Calculated properties

With PET-MAD-S 1.6 (machine-learned potential), we obtain for AlGaNAs in Pc a frequency of the lowest Γ-point optical mode (negative values denote imaginary frequencies) of 70.39 cm⁻¹.

Calculations on AlMoNi$_2$ in Fm-3m, No. 225 with PET-OMat-S (machine-learned potential) yield a frequency of the lowest Γ-point optical mode (negative values denote imaginary frequencies) of 122.9 cm⁻¹.

With PBEsol, we obtain for Pb$_4$SSe$_2$Te in C2/m, No. 12 (+1% uniaxial strain along [010]) (remark: doubtful: the gap is so narrow that the bands may be inverted) a harmonic average of the effective mass of holes over crystal directions of 0.111 mₑ.

Calculations on Zn2SSe in P3m1 (-2.4% biaxial strain in the (0001) plane) with HSE06@PBE yield a theoretical lowest direct band-gap energy E$_{dir}$ of 2.604 eV.

With LDA, we obtain for CdZnW2O8 in P2 a heat of formation of -2.22 eV per atom.

With LDA, we obtain for CrO$_4$W in Immm, No. 71 a net magnetization of 0.00 Bohr magnetons per atom.

Experimentally, Ga0.5In0.5As (alloy, F-43m) has a band gap of 0.75 eV. With HSE06, we obtain for CuAu-I ordered As$_2$GaIn in P-4m2, No. 115 a theoretical band-gap energy of 0.40 eV.

Calculations on CuGaO$_6$Sn$_2$ in R3, No. 146 with revPBE+D3(BJ) yield a theoretical band-gap energy of 0.00 eV.

Calculations on NiAs-type molybdenum mononitride in P6$_3$/mmc, No. 194 with LDA yield a near-Fermi-level density of states (DOS, window half-width ≈ 0.2 eV) of 0.793 states/eV per atom and a mean magnitude of the group velocity on the Fermi surface of 3.673 10⁵ m/s.

Calculations on LaPd3Se4 in Pm-3n (+1.5% biaxial strain in the (110) plane) with PBE yield an average volume per atom of 22.9 Å^3/atom.

With PBE, we obtain for Ni3Ag2Cu in P3m1 an average volume per atom of 13.5 Å^3/atom.

Calculations on GeNiPt$_3$Si$_3$ in Pm, No. 6 with PBEsol yield a length of lattice vector a of 5.489 angstrom, a lattice constant b of 3.567 angstrom, a c lattice constant of 5.905 angstrom, a mass density of 11.50 g/cc, a mean NN distance of 2.379 angstrom and a β (conventional cell) of 90.06 °.

With PBE, we obtain for PbSe$_3$Sn$_2$ in P-3m1, No. 164 a theoretical band-gap energy of 0.00 eV.

Calculations on Cd$_3$Se$_4$Zn in Pm, No. 6 with PBEsol yield a d$_{min}$(Zn–first shell) of 2.452 angstrom and a maximum first-shell Zn–neighbour separation r$_{max}$ of 2.498 angstrom.

With GFN1-xTB (tight binding), we obtain for GeSi$_5$Sn$_2$ in Cm, No. 8 a frequency of the lowest Γ-point optical mode (negative values denote imaginary frequencies) of 21.09 cm⁻¹.

Calculations on As$_2$Li$_3$O$_6$Sb in C2/m, No. 12 with MACE-MPA-0 (machine-learned potential) yield a frequency of the lowest Γ-point optical mode (negative values denote imaginary frequencies) of -295.3 cm⁻¹.

Experiment gives unstrained CuMnSb (F-43m) a band gap of 0 eV (a metal, no gap). With PBE, we obtain for CuMnSb in I-4m2, No. 119 (-4.5% uniaxial strain along [100]) a theoretical band-gap energy of 0.00 eV.

Calculations on ZrTiNi2 in Pm with PBEsol yield a near-Fermi-level density of states (DOS, window half-width ≈ 0.2 eV) of 0.765 states/eV per atom and a mean magnitude of the group velocity on the Fermi surface of 2.310 10⁵ m/s.

In experiments on Ge3N4 (phase not stated), the static permittivity is 6.5 (film). With PBE, we obtain for gamma-Ge3N4 in Fd-3m a static dielectric constant of 16.4.

Calculations on Heusler Co$_2$MnTi with PET-OMat-S (machine-learned potential) yield an isotropic aggregate V$_P$ of 5.993 km/s, a transverse acoustic velocity v$_T$ in polycrystalline form of 3.429 km/s and a Debye characteristic temperature from elastic data of 488.7 K.

With SevenNet-0+D3(BJ) (machine-learned potential), we obtain for Ga$_8$S$_2$Se$_3$Te$_3$ in Cm, No. 8 a polycrystalline shear modulus in the Voigt-Reuss-Hill approximation of 12.52 GPa, a Hill-averaged Young's modulus of 32.48 GPa and an isotropic Poisson ratio (VRH) of 0.297.

Calculations on Co$_7$Fe in P4/mmm, No. 123 (-1.5% uniaxial strain along [100], other dimensions held) with PBEsol yield a near-Fermi-level density of states (DOS, window half-width ≈ 0.2 eV) of 1.117 states/eV per atom, a spin polarization near E$_F$ of -61.57 %, a largest atomic spin magnetic moment of 2.506 μ_B, a strain-induced change in total energy of 2.593 meV/atom and a σ (uniaxial, tension positive) of -4.795 GPa.

Calculations on B$_2$CTh in R-3m, No. 166 with MACE-MPA-0 (machine-learned potential) (remark: without LO-TO splitting) yield an ω$_{max}$(Γ) of 1302 cm⁻¹.

With rev-vdW-DF2, we obtain for a two-dimensional structure of GeO$_2$Sn a mean NN distance of 2.014 angstrom, a distance between the outermost atomic planes of 8.223 angstrom, a length of lattice vector a of 3.196 angstrom, a lattice constant b of 4.058 angstrom and an avg. NN distance at the O site (3 neighbors) of 2.066 angstrom.

With MS2, we obtain for V3O4 in Fd-3m (+1.2% biaxial strain in the (001) plane) (remark: doubtful: the cell isn't fully relaxed) a theoretical band-gap energy of 0.00 eV.

Calculations on CCrNTi in R3m, No. 160 (-1% biaxial strain in the (0001) plane) with PBEsol yield an average volume per atom of 8.8 Å^3/atom.

With PBE, we obtain for Al$_2$LaO$_6$Sc in P-3m1, No. 164 a harmonic average of the effective mass of holes over crystal directions of 1.732 mₑ.

Calculations on Ga$_2$H$_8$Mg in P-3m1, No. 164 with PBEsol yield a harmonic average of the effective mass of holes over crystal directions of 1.234 mₑ.

Experimentally, unstrained MnCr2O4 (spinel, Fd-3m) has a saturation moment per atom of 0.171 μB (net moment below Curie temperature, conical spiral structure). With LDA, we obtain for manganese chromite in F-43m, No. 216 (+2% biaxial strain in the (001) plane) a net magnetization of 0.86 Bohr magnetons per atom.

Calculations on Ga$_2$SiTe in P3m1, No. 156 (+1% biaxial strain in the (0001) plane) with PBE+D3(BJ) yield a strain-induced change in total energy of 2.076 meV/atom and a half-trace of the in-plane stress tensor (compression negative) of 1.329 GPa.

Calculations on Cd$_5$O$_6$Zn in P-3m1, No. 164 with r2SCAN+D4 (remark: doubtful: it includes the strain energy of another functional's geometry) yield a heat of formation of -1.33 eV per atom.

Calculations on CoMnS$_2$Te$_2$ in Pm, No. 6 (+3.6% biaxial strain in the (001) plane) with PBE (remark: doubtful) yield a maximum first-shell S–neighbour separation r$_{max}$ of 2.890 angstrom and an out-of-plane strain normal to (001) of -1.112 %.